Q: What does DFT (r2SCAN) give for bixbyite In2O3 (Ia-3) (+1.5% biaxial strain in the (111) plane, other dimensions held)?
A: The calculated smallest direct gap is 1.452 eV.
Measurements on unstrained In2O3 (Ia-3) find a band gap of 2.7 eV.

Task: estimate the WC result for NaRhS₂ (P3̄m1, trigonal).
Answer: calculated smallest direct gap 0.962 eV

Q: What does DD-r²SCANH give for NaLiNb₂Se₄ (P3̄m1, trigonal)?
A: The calculated smallest direct gap is 1.860 eV.

Q: What does DD-RSH-CAM give for C₂₀H₈N₂S₄ (P2₁/c, monoclinic) (at 1 GPa)?
A: The calculated smallest direct gap is 3.459 eV.

Task: estimate the hybrid DFT (HSE06) result for modified spinel Mg₂SiO₄.
Answer: calculated smallest direct gap 6.646 eV and median optical transition energy 14.69 eV
In experiments on Mg2SiO4 (forsterite, Pnma), the optical gap is 7.5 eV (single crystal, onset of absorption, possibly excitonic, band gap may be higher, optical transmission).

Q: What does HISS give for C2N2Se4 (P21/c)?
A: The calculated smallest direct gap is 3.252 eV.

Q: What does hybrid DFT (HSE06) give for Ba2YInAg2S2Se4 (C2/m)?
A: The calculated smallest direct gap is 1.397 eV and the harmonic average of the effective mass of holes over crystal directions is 0.483 m_e.

Q: What does DFT (LDA) give for BaCdPCl (R3m, rhombohedral) (on the lattice of BaSrPCl)?
A: The calculated smallest direct gap is 0.839 eV.

Q: What does hybrid DFT (HSE06) give for MgZnO2 (I-42d) (+1.5% biaxial strain in the (001) plane)?
A: The calculated smallest direct gap is 3.642 eV and the harmonic average of the effective mass of holes over crystal directions is 1.107 m_e.
When MgZnO2 (alloy, P63mc) is measured, the band gap is 4.5 eV (film).

Task: estimate the rSCAN result for SiTe2 (I-42d) (at 6 GPa).
Answer: calculated smallest direct gap 0.861 eV

Task: estimate the GLLB-SC result for NaFeAlH₆ (P312, trigonal) (+1.5% biaxial strain in the (0001) plane).
Answer: calculated smallest direct gap 2.821 eV

Q: What does HSE12 give for InGaS₃ (Cmc2₁, orthorhombic)?
A: The calculated smallest direct gap is 3.289 eV.
Experiment gives InGaS3 (P61) a band gap of 2.73 eV (imaging spectroscopic ellipsometry).

Task: estimate the mBJ result for HZn₂PSe₅ (P1̄, triclinic).
Answer: calculated smallest direct gap 2.436 eV

Q: What does r²SCAN+D3(BJ) give for PbCd₃SeTe₃ (Pmm2, orthorhombic)?
A: The calculated smallest direct gap is 1.870 eV.

Q: What does evGW@r²SCAN give for C6H10O3 (P32) (at 4 GPa)?
A: The calculated smallest direct gap is 8.704 eV.

Q: What does HSE06+D3(BJ) give for C₂₈H₂₀N₂O₄ (C2/c, monoclinic) (at 1.5 GPa)?
A: The calculated smallest direct gap is 1.825 eV.

Q: What does PBE0 give for MoS₃ (P6₃, hexagonal)?
A: The calculated smallest direct gap is 1.768 eV.

Q: What does r²SCAN0 give for CS₂ (Pbcn, orthorhombic) (at 1.5 GPa)?
A: The calculated smallest direct gap is 4.391 eV.

Task: estimate the DD-r²SCANH result for CB₄Cl₆O (R3m, rhombohedral) (at 1.5 GPa).
Answer: calculated smallest direct gap 7.168 eV

Q: What does DFT (r2SCAN) give for GeC (P3m1)?
A: The calculated smallest direct gap is 3.477 eV.

Q: What does hybrid DFT (HSE06) give for In3GaAl4SbAs7 (Pm) (+3.6% biaxial strain in the (100) plane, other dimensions held)?
A: The calculated smallest direct gap is 0.521 eV, the ΔE vs. the undeformed cell is 28.89 meV per atom and the mean in-plane stress σ_∥ (positive = tensile) is 4.713 GPa.

Task: estimate the vdW-DF3-opt2 result for a nanosheet of SnGeSb₄Se₈ (remark: doubtful: the gap is so narrow that the bands may be crossed or inverted).
Answer: calculated smallest direct gap 0.324 eV

Q: What does hybrid DFT (HSE06) give for Ba₂ZnS₃ (Pnma, orthorhombic)?
A: The calculated smallest direct gap is 2.942 eV and the harmonic average of the effective mass of holes over crystal directions is 0.748 m_e.
Experimentally, it has a band gap of 3.18 eV (powder, optical absorption spectrum).

Task: estimate the DFT-PBEsol result for Al₃AuO₆ (P1̄, triclinic).
Answer: calculated smallest direct gap 1.753 eV

Q: What does hybrid DFT (HSE06) give for CdZn₃S₂Te₂ (R3m, rhombohedral)?
A: The calculated smallest direct gap is 0.721 eV.

Q: What does r²SCANh give for Ba₄Zr₃O₁₀ (I4/mmm, tetragonal) (at 12 GPa)?
A: The calculated smallest direct gap is 4.757 eV.

Task: estimate the hybrid DFT (HSE06) result for Hg₄As₃P₅ (P1, triclinic).
Answer: calculated smallest direct gap 1.566 eV

Task: estimate the hybrid DFT (HSE06) result for Y₃Sc₂GaN₆ (Pmm2, orthorhombic).
Answer: calculated smallest direct gap 1.366 eV

Task: estimate the HSE12s result for Sr2GeO2S2 (C2/m).
Answer: calculated smallest direct gap 3.525 eV

Q: What does DFT (r2SCAN) give for GaAl5P4As2 (Cm) (-1% biaxial strain in the (001) plane)?
A: The calculated smallest direct gap is 1.969 eV.

Task: estimate the DD-RSH-CAM+SOC result for C14H10In2Cl4O4 (P-1) (on the lattice of C14H10Al2Cl4O4).
Answer: calculated smallest direct gap 5.861 eV

Task: estimate the r²SCAN+D3(BJ) result for C₁₂H₈AgN₅O₃ (C2, monoclinic) (at 6 GPa).
Answer: calculated smallest direct gap 1.546 eV